DFT results

## tetragonal Ba<sub>2</sub>S (P4/nmm)
r²SCAN results
volume per atom: 44.2 Å^3/atom

## triclinic AgRu<sub>2</sub>V<sub>3</sub>O<sub>12</sub> (P-1)
r2SCAN+U results
shear modulus G: 37 GPa
Young's modulus: 96 GPa

## alpha-LiAlH<sub>4</sub>
r²SCAN results
formation energy from the elements: -0.20 eV per atom
experimental value: formation enthalpy -120 kJ/mol (298 K, thermochemical tables)

## Nb2Ni3Ga (P63/mmc), (11-21) surface
r²SCAN results
γ<sub>surf</sub>: 2.45 J m-2